Computed values

Within Stillinger-Weber (force field), zinc blende ZnS (F$\bar{4}$3m, #216) is found to have a V/N of 19.7 Å³ per atom. Measurements on it find a volume of 19.78 Å³/atom (diffraction).

ZrSn2C3 (Imm2) was studied in DFT-LDA (remark: doubtful: it includes the strain energy of another functional's geometry), where its ΔE$_{f}$ equals 0.52 eV atom⁻¹.

Within DFT-LDA, Sr$_{2}$TeBr$_{2}$ (R$\bar{3}$m, #166) is found to have a V/N of 34.4 Å³ per atom.

Within HSE06 hybrid DFT, Zn2InAl2 (I4/mmm) is found to have a V/N of 18.8 Å³ per atom.

the gallium aluminum phosphide GaAl$_{5}$P$_{6}$ (P$\bar{4}$m2, #115) was studied in PET-OMAD-S+D3(BJ) (machine-learned potential), where its V/N equals 19.9 Å³ per atom.

TaPO$_{5}$ (P4/nmm, #129) (under 20 GPa pressure) was studied in HSE06 hybrid DFT, where its calculated minimum direct energy gap equals 6.071 eV.

Ga3AlPAs3 (Pmm2) was studied in evGW@r2SCAN, where its calculated VBM–CBM gap equals 2.04 eV.

the rubidium lithium indium fluoride Rb$_{2}$LiInF$_{6}$ (Fm$\bar{3}$m, #225) was studied in DFT (PBEsol), where its lowest optical-branch frequency at the BZ center (negative for an imaginary mode) equals 87.00 cm⁻¹, its relative permittivity ε$_{r}$ (electronic contribution, averaged over directions) equals 2.321, its long-wavelength index of refraction (isotropic average) equals 1.523 and its signed birefringence (n$_{ε}$ − n$_{ω}$) equals 0.000.